Simulation summary

FePd2Ni4 (C2/m), (100) surface, 12.7 Å film | r²SCAN | density of states within about 0.2 eV of the Fermi level: 0.963 states/eV per atom | spin polarisation near the Fermi level: -69.78 % | largest spin moment on one atom: 3.216 μB
monoclinic Ni3Sn2Bi2 (C2/m, no. 12), (0 0 1) face, slab thickness = 10.5 Å | GGA-PBEsol | density of states within about 0.2 eV of the Fermi level: 0.515 states/eV per atom
cubic nickel disilicide (NiSi2) (Fm-3m, no. 225), (1 1 0) face, slab thickness = 3.8 Å | GGA-PBEsol (remark: doubtful) | density of states within about 0.2 eV of the Fermi level: 0.284 states/eV per atom
hcp Ni (P63/mmc), (0001) surface, 14.1 Å film | r²SCAN | density of states within about 0.2 eV of the Fermi level: 1.581 states/eV per atom | spin polarisation near the Fermi level: -81.51 % | largest spin moment on one atom: 0.757 μB
Co2PdNi2 (I4mm) | r²SCAN | density of states within about 0.2 eV of the Fermi level: 0.823 states/eV per atom | spin polarisation near the Fermi level: -64.08 % | largest spin moment on one atom: 2.020 μB
rhombohedral GaSbTe3 (R3m, no. 160), two-dimensional crystal, 3L | r²SCAN (remark: doubtful) | density of states within about 0.2 eV of the Fermi level: 0.285 states/eV per atom
ZrTiSi4 (Amm2) | LDA | density of states within about 0.2 eV of the Fermi level: 0.227 states/eV per atom
D022-TiGa3, (1 0 0) face, slab thickness = 7.6 Å | r²SCAN | density of states within about 0.2 eV of the Fermi level: 0.668 states/eV per atom
Fe3Pt, film with its surfaces parallel to the (111) planes, ca. 11 Å thick, outermost iron exchanged for ruthenium | LDA | density of states within about 0.2 eV of the Fermi level: 1.472 states/eV per atom | spin polarisation near the Fermi level: 12.43 % | largest spin moment on one atom: 2.190 μB
pyrite-type cobalt ditelluride, (1 1 0) face, slab thickness = 8.9 Å | GGA-PBE | density of states within about 0.2 eV of the Fermi level: 0.702 states/eV per atom
Ba2CuO3, film with its surfaces parallel to the (001) planes, ~13 Å thick, indexed on the ordered crystal's axes, outermost Ba replaced by Pb | GGA-PBEsol (remark: doubtful) | density of states within about 0.2 eV of the Fermi level: 0.106 states/eV per atom
tetragonal BaMgGe (P4/nmm, no. 129), (1 0 0) face, slab thickness = 6.9 Å | GGA-PBE | density of states within about 0.2 eV of the Fermi level: 0.480 states/eV per atom
B19 TiPt (Pmma, no. 51), (1 0 0) face, slab thickness = 4.6 Å | WC | density of states within about 0.2 eV of the Fermi level: 1.548 states/eV per atom
Cu2Sb (P4/nmm), (100) surface, 4.0 Å film | GGA-PBE | density of states within about 0.2 eV of the Fermi level: 0.830 states/eV per atom
fcc cobalt metal | PW91 | density of states within about 0.2 eV of the Fermi level: 1.177 states/eV per atom | mean Fermi velocity: 3.735 10⁵ m/s | spin polarisation near the Fermi level: -73.83 % | largest spin moment on one atom: 1.731 μB; vs experiment: Co (cubic close-packed (fcc), nanocrystalline, Fm-3m): ordered moment = 1.8 μB (film, 21.6 nm, for Co, 300 K, SQUID magnetometry)
monoclinic Y2AlSnGe2 (C2/m, no. 12), (1 0 0) face, slab thickness = 20.8 Å | AM05 | density of states within about 0.2 eV of the Fermi level: 0.427 states/eV per atom